InSiTe<sub>3</sub> (space group P-31m), Tl<sub>Si</sub> defect, 16.7% Tl-doped by r2SCAN+D3(BJ) → lattice constant a 7.155 Å, lattice constant c 7.153 Å, average distance from the dopant site to its 4 nearest neighbors 2.748 Å, volume change per atom 1.418 %
Sc5Ga2Sn (space group Fmmm) by r2SCAN meta-GGA → lattice constant a 10.39 Å, cell length b 10.39 Å, lattice constant c 12.83 Å
trirutile MgBi<sub>2</sub>O<sub>6</sub>, Ti<sub>Bi</sub> defect, 1/8 substitution by r2SCAN meta-GGA → lattice constant a 4.825 Å, lattice constant c 9.655 Å, average distance from the dopant site to its 6 nearest neighbors 1.983 Å, volume change per atom -1.803 %
HfNi<sub>2</sub>ZnAl<sub>4</sub> (space group I4/mmm), W<sub>Hf</sub> defect, 1/4 substitution by r2SCAN meta-GGA → lattice constant a 3.948 Å, lattice constant c 14.25 Å, average distance from the dopant site to its 12 nearest neighbors 2.804 Å, volume change per atom -2.208 %
NaO (space group P63/mmc) by DFT (PBEsol) → lattice constant a 3.705 Å, lattice constant c 8.342 Å, density 2.611 g/cm^3, average nearest-neighbor distance ⟨d<sub>NN</sub>⟩ 1.970 Å, average distance from Na to its 6 nearest neighbors 2.392 Å [lab value: NaO (P-62m): density = 2.61 g/cm³]
Sn<sub>2</sub>GeSiO<sub>8</sub> (space group C2), Sb<sub>Sn</sub> defect, 1/4 substitution by DFT (PBEsol) → lattice constant a 6.743 Å, cell length b 7.298 Å, lattice constant c 7.832 Å, average distance from the dopant site to its 4 nearest neighbors 1.987 Å
BaHgSe<sub>2</sub> (space group Pmc2<sub>1</sub>), Cl<sub>Se</sub> defect (site 4 of 4), 1/16 substitution by r2SCAN meta-GGA → lattice constant a 4.404 Å, cell length b 15.03 Å, lattice constant c 7.679 Å, d<sub>avg</sub> (doped site to nearest atom) 3.128 Å, volume change per atom -0.127 %
Nb6MoRu (space group Pm-3), Ti substituting for Nb, 1 in 24 by r2SCAN meta-GGA → lattice constant a 5.169 Å, average distance from the dopant site to its 14 nearest neighbors 2.995 Å, volume change per atom -0.313 %
Ca<sub>2</sub>Ni<sub>4</sub>InSi<sub>3</sub> (space group P-4m2) by r2SCAN meta-GGA → lattice constant a 4.067 Å, lattice constant c 9.714 Å
Ti<sub>5</sub>In<sub>3</sub> (space group P6<sub>3</sub>/mcm), Cd<sub>In</sub> defect, 1/12 substitution by r2SCAN meta-GGA → lattice constant a 8.056 Å, lattice constant c 5.433 Å, average distance from the dopant site to its 11 nearest neighbors 2.930 Å, volume change per atom -0.189 %
Bi2Te3-type indium sesquitelluride, Ta<sub>In</sub> defect, 25% Ta-doped by r2SCAN+rVV10 → lattice constant a 4.091 Å, lattice constant c 30.95 Å, average distance from the dopant site to its 6 nearest neighbors 2.874 Å, volume change per atom -2.974 %
Al4Ti3C6 (space group R-3m), Zr substituting for Ti (site 2 of 2), 1 in 12 by r2SCAN meta-GGA → lattice constant a 3.226 Å, lattice constant c 47.26 Å, average distance from the dopant site to its 6 nearest neighbors 2.301 Å, volume change per atom 1.150 %
HfGeSiN<sub>4</sub> (space group I2<sub>1</sub>2<sub>1</sub>2<sub>1</sub>) by r2SCAN meta-GGA → lattice constant a 6.070 Å, cell length b 6.938 Å, lattice constant c 7.390 Å
Ni<sub>2</sub>AgSn<sub>4</sub> (space group R-3m), Pt<sub>Ni</sub> defect, 1/8 substitution by DFT (PBEsol) → lattice constant a 4.239 Å, lattice constant c 26.67 Å, average distance from the dopant site to its 8 nearest neighbors 2.730 Å, volume change per atom 1.572 %
Zr<sub>3</sub>RhCu<sub>2</sub>Al<sub>3</sub> (space group P-62m) by r2SCAN meta-GGA → lattice constant a 6.554 Å, lattice constant c 4.061 Å, density 6.426 g/cm^3, average nearest-neighbor distance ⟨d<sub>NN</sub>⟩ 2.604 Å, average distance from Zr to its 15 nearest neighbors 3.080 Å
MgAgAs-type TiPtGe, vanadium-for-Ge substitution, 25% V-doped by r2SCAN meta-GGA → lattice constant a 5.990 Å, average distance from the dopant site to its 4 nearest neighbors 2.586 Å, volume change per atom 2.033 %
NaSrCuF<sub>6</sub> (space group P312) by r2SCAN meta-GGA → lattice constant a 5.435 Å, lattice constant c 5.066 Å
KTaO3 (space group Pm-3m), Mg substituting for K, 1 in 8 by r2SCAN meta-GGA (remark: doubtful: the cell's symmetry or starting geometry may have kept it from a lower structure) → lattice constant a 3.984 Å, average distance from the dopant site to its 12 nearest neighbors 2.739 Å, volume change per atom -0.457 %
Hg3S2Se (space group P3m1) by r2SCAN meta-GGA → lattice constant a 4.249 Å, lattice constant c 10.43 Å, density 7.582 g/cm^3, average nearest-neighbor distance ⟨d<sub>NN</sub>⟩ 2.581 Å, minimum interatomic distance 2.553 Å
Sr<sub>2</sub>Pd<sub>3</sub>ZnSi<sub>4</sub> (space group P-4m2) by r2SCAN meta-GGA → lattice constant a 4.271 Å, lattice constant c 10.17 Å
Ba<sub>15</sub>ZrCa<sub>8</sub>Au<sub>8</sub> (space group I4mm) by r2SCAN meta-GGA → lattice constant a 11.00 Å, lattice constant c 21.35 Å
Hf<sub>2</sub>Cr<sub>3</sub>Mn (space group R-3m) by r2SCAN meta-GGA → lattice constant a 4.962 Å, lattice constant c 12.15 Å
Ti<sub>3</sub>RuPd<sub>4</sub> (space group P4/mmm) by r2SCAN meta-GGA → lattice constant a 3.180 Å, lattice constant c 11.89 Å, density 9.262 g/cm^3, average nearest-neighbor distance ⟨d<sub>NN</sub>⟩ 2.637 Å, minimum interatomic distance 2.611 Å
α-AgGaO2 (space group R-3m), Au substituting for Ga, 1 in 7 by r2SCAN meta-GGA → lattice constant a 3.034 Å, lattice constant c 18.68 Å, average distance from the dopant site to its 6 nearest neighbors 2.184 Å, volume change per atom 3.173 %
Bi<sub>2</sub>STeCl<sub>2</sub> (space group Cm) by HSE06+D3 → lattice constant a 7.163 Å, cell length b 4.136 Å, lattice constant c 12.65 Å, density 5.745 g/cm^3, average nearest-neighbor distance ⟨d<sub>NN</sub>⟩ 2.871 Å, average distance from Te to its 3 nearest neighbors 2.985 Å
Cu<sub>2</sub>ZnGeTe<sub>4</sub> (space group C2) by DFT (PBEsol) → lattice constant a 8.474 Å, cell length b 11.90 Å, lattice constant c 5.992 Å, density 6.025 g/cm^3, average nearest-neighbor distance ⟨d<sub>NN</sub>⟩ 2.562 Å, average distance from Zn to its 4 nearest neighbors 2.620 Å [lab value: Cu2ZnGeTe4 (stannite, I-42m): density = 6.067 g/cm³ (300 K, X-ray)]
Na4SnSe4 (space group P-421c) by DFT (PBEsol) → lattice constant a 8.128 Å, lattice constant c 7.252 Å, density 3.650 g/cm^3, average nearest-neighbor distance ⟨d<sub>NN</sub>⟩ 2.704 Å, minimum interatomic distance 2.544 Å [lab value: a = 8.167 Å (single crystal, 296 K, single-crystal X-ray diffraction); Na4SnSe4 (tetragonal): density = 3.61 g/cm³ (single crystal, calculated from X-ray cell)]
Ir2CoNiAl4 (space group P4/mmm), Au substituting for Ni, 1 in 4 by r2SCAN meta-GGA → lattice constant a 4.214 Å, lattice constant c 5.832 Å, average distance from the dopant site to its 8 nearest neighbors 2.664 Å, volume change per atom 1.812 %
YCr<sub>6</sub>Ge<sub>6</sub> (space group P6/mmm) by r2SCAN meta-GGA → lattice constant a 5.072 Å, lattice constant c 8.260 Å, density 7.550 g/cm^3, average nearest-neighbor distance ⟨d<sub>NN</sub>⟩ 2.556 Å, minimum interatomic distance 2.529 Å [lab value: a = 5.169, c = 8.279 Å (HfFe6Ge6-type, powder X-ray diffraction)]
MoRh5Ga4 (space group P4/mmm) by r2SCAN meta-GGA → lattice constant a 2.900 Å, lattice constant c 16.30 Å, density 10.77 g/cm^3, average nearest-neighbor distance ⟨d<sub>NN</sub>⟩ 2.600 Å, minimum interatomic distance 2.582 Å
Pb<sub>3</sub>SSe<sub>2</sub> (space group C2/c) by r2SCAN meta-GGA → lattice constant a 7.482 Å, cell length b 12.97 Å, lattice constant c 7.484 Å, density 7.872 g/cm^3, average nearest-neighbor distance ⟨d<sub>NN</sub>⟩ 3.018 Å, ∠(a, c) of the conventional cell 109.5 degrees
Fe2Pt5Pd5 (space group C2/m) by r2SCAN meta-GGA → lattice constant a 11.63 Å, cell length b 3.866 Å, lattice constant c 8.753 Å